We ran DFT (r2SCAN) on Hf₃Ta₂Ir₃ [P6₃/mcm] and found that its volume is 18 Å³/atom.
We ran HSEsol on double perovskite Cs₂CuSbCl₆ and found that its volume is 27 Å³/atom.
When EuSi₂O₂N₂ [Cmc2₁] is calculated with DFT (r2SCAN), the volume is 12 Å³/atom.
Measurements on CePO4 (P21/c) find a volume of 12.37 Å³/atom (diffraction). We ran r2SCAN+U on CePO₄ (cerium orthophosphate) [P2₁/m] and found that its volume is 13 Å³/atom.
We ran DFT (PBE) on Na₃Mn₂Sn₂S₈ [P2] and found that its volume is 26 Å³/atom.
When Sr3PrMn4O12 [Amm2] is calculated with DFT (r2SCAN), the volume is 11 Å³/atom.
We ran r2SCAN+rVV10 on Ca₃Fe₂Ir₂O₁₂ [P1] and found that its volume is 11 Å³/atom.
In experiments on La3Ni2O7 (Cmcm), the volume is 12.56 Å³/atom (diffraction). We ran DFT (r2SCAN) on tetragonal La-327 and found that its volume is 12 Å³/atom.